DFT results

[PBEsol+D3(BJ)] MgGe2O5 (space group #15), Sb-for-Ge substitution (SbGe) (4-fold site), 1 in 8: total spin magnetic moment of the cell = 0.926 μ_B, largest local magnetic moment (spin contribution) = 0.260 μ_B
[optB88-vdW] Al3NiPt (space group #156), Ir-for-Pt substitution (IrPt), 1 in 6: density of states N(E) averaged over approximately E_F ± 0.4 eV = 0.247 states/eV per atom
[EAM (force field)] (100)-oriented Zr5Mg4 surface (space group #139), 9.4 Å film: surface energy per unit area = 1.4 J/m²
[r²SCAN] (111)-oriented In2Ti6N surface (space group #225), 14.3 Å film: surface energy per unit area = 1.8 J/m²
[PBEsol] Au3Pt, slab cut parallel to the (110) plane, about 8 Å thick ({100} on the underlying cubic axes), with Ag for the outermost Au: mean nearest-neighbour distance = 2.764 Å, height difference Δz between the highest and lowest atoms = 6.139 Å, distance from a substituted site to the nearest host atom in the film = 2.802 Å
[PBEsol] Ga4AlAsSb4 (space group Imm2), neutral Ga vacancy (site 1 of 4), 30-atom cell, from the pure elements: defect formation energy = 2.5 eV
[PBEsol] Cd7ZnSeTe7 (space group Cm), Sb substituting for Te (site 3 of 7), 1 in 21: energy of substitution = 1.5 eV
[r²SCAN] NaGaO2 (sodium gallate) (space group #33): volume per atom = 13 Å3/atom; vs experiment: volume 13.12 Å³/atom (diffraction)